compound; space group; case; observed; method; remark; result
Pt₃Te₈(02-21) surface; R-3; -; -; r2SCAN; perhaps lowered by a distortion; surface energy γ 0.32 J/m²
L10 PtZn; P4/mmm; (100) surface; -; PBEsol; -; work function Φ 4.50 eV
SrAu; Cmcm; -; -; r²SCAN+rVV10; -; magnetic moment 0.00 Bohr magnetons per atom
CuO₂; Pnnm; -; -; r²SCAN+U+rVV10; -; "mass density 5.45 g/cm³; energy above the lowest-energy combination of other phases 158 meV/atom"
Bi₂Ge₃Te₆; R-3m; -; density = 7.15 g/cm³ (hexagonal, experimental density); r²SCAN+rVV10; -; "mass density 7.01 g/cm³; energy above the lowest-energy combination of other phases 43 meV/atom; cohesive energy (E_coh) 3.07 eV per atom"
tetragonal NbLaO₄; -; V_O; -; the study of a defect (r²SCAN, against HSE06's band edges); -; formation energy of V_O at midgap in the O-poor limit 0.45 eV
NiMo4S8; P63mc; elements: metals; -; r2SCAN; -; lowest formation energy of an AB + BA antisite defect pair 5.11 eV
V₂NiO₆(10-1) surface; C2/m; -; -; r²SCAN+U; -; surface energy γ 0.62 J/m²
Sn2GeO6; P321; -; -; r²SCAN+rVV10; -; magnetic moment 0.00 Bohr magnetons per atom
Ag₅Ba; P6/mmm; -; -; r2SCAN; -; "shear modulus G 16 GPa; modulus of elasticity 44 GPa"
C14 Al₂Zr(0001) surface; -; -; -; r2SCAN; -; surface energy γ 1.67 J/m²
TiGa₆ZnCu₁₆B₈S₃₂; P-4; -; -; r²SCANh; -; ΔEf -0.63 eV per atom
Bi24O32(BO4)(BO3); R3; -; -; r2SCAN; -; cell volume per atom 16.0 Å^3/atom
Sn₇Co₁₆Fe₇LiP; I4mm; -; -; r2SCAN; -; "shear modulus G 86 GPa; modulus of elasticity 221 GPa"
PaCa₂N₃; C2/m; neutral V_N; -; r2SCAN; -; total magnetic moment change ΔM upon vacancy formation 0.00 μB
VRb₂CsSe₃S; Cmc2₁; -; -; G0W0 with spin-orbit coupling; -; calculated Eg 2.92 eV
Al₂Rh₃Ti; P4/nmm; -; -; r2SCAN; -; bulk modulus B0 214 GPa
Al₂Re₃B; P4₁32; -; -; r2SCAN; -; ΔEf -0.08 eV per atom
TiMgGe₃O₉; P-1; -; -; DD-r²SCANH with spin-orbit coupling; -; smallest vertical gap relative to the band gap Eg, both from DD-r2SCANH 0.06 eV
ZrPdAs; Pmmn; -; -; r2SCAN; -; "mass density 8.75 g/cm³; energy above the lowest-energy combination of other phases 36 meV/atom; cohesive energy (E_coh) 5.21 eV per atom; electronic density of states at the Fermi level N(EF) 0.38 per eV per atom"
PbGe₅₁(3-1-21) surface; R3; -; -; r2SCAN; may be polar; surface energy γ 1.13 J/m²
Na2InGaGe4N8; P1; -; -; HSE06; -; calculated Eg 2.91 eV
GeS₂(10-17) surface; R-3m; -; -; r²SCAN+rVV10; -; surface energy γ 0.25 J/m²
SnAg₂Te₂Se(100) surface; Cmc2₁; -; -; r²SCAN+rVV10; -; surface energy γ 0.25 J/m²
TiAs₂O₅; P2₁/c; -; -; HSE06; -; cell volume per atom 21.3 Å^3/atom
Tl3VO4; Imm2; -; -; r2SCAN; -; bulk modulus B0 27 GPa
MoGaO₃; R-3; -; -; r²SCAN+U; -; bulk modulus B0 217 GPa
Pb₃O₄; Pbam; -; Pb3O4 (P42/mbc): volume = 18.20 Å³/atom (293 K, diffraction); HSE06; -; cell volume per atom 17.5 Å^3/atom
SrLa3V4O12; Pm; -; -; r2SCAN; -; ΔEf -3.23 eV per atom
BiGa₄As₃; P-43m; -; -; r²SCAN+rVV10; -; "shear modulus G 39 GPa; modulus of elasticity 98 GPa"
GaZrSc₂; P-3m1; Nᵢ; -; r2SCAN; -; "binding energy Eb of one inserted N atom 3.95 eV; relaxation volume of one N interstitial 5.6 Å3; change in total magnetic moment of the cell on adding one N atom -0.04 μB"
Au₃SbS₃; R3c; -; -; r2SCAN; -; "mass density 8.37 g/cm³; energy above the lowest-energy combination of other phases 3 meV/atom; cohesive energy (E_coh) 3.27 eV per atom"